DFT results

Cu3Au-type Ir3Ti, under biaxial strain of +2% in the (111) plane by HSE06 hybrid DFT => V/N 14.5 Å^3/atom [measured: unstrained Ir3Ti (Pm-3m): volume 14.36 Å³/atom (diffraction)]
magnesium vanadium oxide (MgV2O6) (C2/m), under biaxial strain of -2.4% in the (010) plane by HSE06 hybrid DFT => V/N 12.8 Å^3/atom [measured: unstrained MgV2O6 (C2/m): volume 11.28 Å³/atom (diffraction)]